First-principles data

tetragonal intermetallic CoPt2Ni [P4/mmm, tetragonal] was studied in SevenNet-l3i5 (machine-learned potential) (remark: without LO-TO splitting), where its highest zone-center phonon equals 257 cm⁻¹.
In the lab, MgLiVO4 (Cmcm) shows a volume of 10.80 Å³/atom (293 K, diffraction). Within r2SCAN, orthorhombic magnesium lithium vanadium oxide (MgLiVO4) [Cmcm, orthorhombic] is found to have a volume of 10.7 Å³ per atom.
ZnGa2SnN4 [I-4] was studied in TM, where its electron effective mass equals 0.09 electron masses.
Within rMS-RPBEl, tetragonal intermetallic Mg2NiCu [P4/mmm, tetragonal] is found to have a density of states within about 0.2 eV of the Fermi level of 0.467 states/eV per atom and a mean Fermi velocity of 6.206 10⁵ m/s.
monoclinic intermetallic La2NiPtZn [Cm, monoclinic] was studied in HSEsol, where its calculated band gap equals 0.00 eV.
hexagonal intermetallic ScAgGa [P-6m2, hexagonal] was studied in vdW-DF3-opt1, where its formation energy equals -0.48 eV per atom.
trigonal tantalum zirconium selenide (TaZr2Se6) [P-3m1, trigonal] was studied in rVV10, where its lowest optical phonon at the zone centre (negative if imaginary) equals 21.25 cm⁻¹.
cubic scandium zirconium carbide (ScZr3C) [Pm-3m, cubic] was studied in MACE-MPA-0 (machine-learned potential), where its longitudinal speed of sound in a polycrystal equals 5.691 km/s, its transverse speed of sound in a polycrystal equals 3.104 km/s and its elastic Debye temperature equals 381.5 K.